DFT results

Within DFT (PBEsol), a (101̄0)-oriented surface of hexagonal NbSiC₂ (P6₃mc) (5.5 Å thick film) is found to have a work function of 3.55 eV.
Within DFT (PBEsol), As incorporated on the S sublattice (site 3 of 3) in a sheet of ordered Hf₀.₈Zr₀.₂S₂ (5% As-doped) is found to have a work function of 6.21 eV.
A (112̄0)-oriented surface of trigonal ordered SnSi₁.₅Ge₀.₅C₂ (P3m1) (5.2 Å thick film) was studied in revPBE, where its work function equals 4.47 eV.
The (001) surface of MoCrSi2 (P21) (9.4 Å film) was studied in RPBE (remark: doubtful), where its work function equals 3.70 eV.
The (001) surface of rock-salt HfC (Fm-3m) (20.9 Å film) was studied in DFT (PBE), where its work function equals 4.08 eV. In experiments on HfC (Fm-3m), the work function is 3.4 eV.
The (11-20) surface of TiMoN2 (P-6m2) (5.7 Å film) was studied in DFT (PBE), where its work function equals 3.98 eV.
Within DFT (PBE), a (101̄0)-oriented surface of trigonal intermetallic Pt₂Al₃ (P3̄m1) (14.6 Å thick film) is found to have a work function of 4.61 eV.
Within PBE+D3(BJ), a sheet of 2H-tantalum disulfide (P6₃/mmc) (2-layer stack) is found to have a work function of 5.95 eV. When TaS2 (P63/mmc) is measured, the work function is 5.6 eV.
A (100) film of tungsten phosphide (WP) (thickness of about 9 Å, with substitution of the outermost P by Sb) was studied in r2SCAN meta-GGA, where its work function equals 4.86 eV.
Within vdW-DF-cx, a (10-10) film of Sr (about 11 Å thick) is found to have a work function of 2.68 eV.
Within r2SCAN+SOC, a (100)-oriented surface of monoclinic ordered Pt₂Ge₀.₅Si₀.₅ (C2/m) (10.0 Å thick film) is found to have a work function of 4.94 eV.
The (11-20) surface of W2Ag (P-3m1) (9.3 Å film) was studied in DFT (PBE), where its work function equals 4.88 eV.
Within DFT (PBE), a (001)-oriented surface of FeB-type YNi (10.8 Å thick film) is found to have a work function of 3.11 eV.
A (100) film of NaFeAs (about 14 Å thick (on the ordered crystal's own axes)) was studied in DFT-LDA (remark: doubtful: the cells may be in different spin or electronic states, so their differences needn't come from the stated change), where its work function equals 3.30 eV.
Within SCAN, a (110)-oriented surface of B1 aluminum nitride (4.3 Å thick film) is found to have a work function of 4.47 eV. In experiments on AlN (P63mc), the work function is 4.7 eV.
Within r2SCAN+SOC, a (100)-oriented surface of orthorhombic hafnium tantalum niobium carbide HfTaNbC₃ (Imm2) (9.5 Å thick film) is found to have a work function of 3.74 eV.